{"formula": "cotunnite-type MgH2", "lab value": "MgH2 (P42/mnm): volume = 10.27 Å³/atom (diffraction)", "xc": "DFT-LDA", "atomic volume [A^3/atom]": 7.9}
{"formula": "W2Cu", "sg": "No. 164", "xc": "HSE", "atomic volume [A^3/atom]": 14.7}
{"formula": "ordered HgS0.875Se0.125", "sg": "No. 156", "xc": "GGA-PBEsol", "atomic volume [A^3/atom]": 25.8}
{"formula": "In3Ga2N4As", "sg": "No. 160", "xc": "r2SCAN+SOC", "atomic volume [A^3/atom]": 16.0}
{"formula": "Hf2PdIn", "sg": "No. 123", "xc": "HSE", "atomic volume [A^3/atom]": 19.8}
{"formula": "NbAu3", "sg": "No. 166", "xc": "HSE", "remark": "doubtful: it relaxed to a cell whose proportions differ from the given one's by over 8%", "atomic volume [A^3/atom]": 17.9}
{"formula": "NiPt5Co2", "sg": "No. 139", "xc": "EAM (force field)", "atomic volume [A^3/atom]": 13.4}
{"formula": "Cd3HgTl4Cl4", "sg": "I-42m", "case": "+2.4% biaxial strain in the (001) plane", "xc": "r²SCAN", "atomic volume [A^3/atom]": 30.5}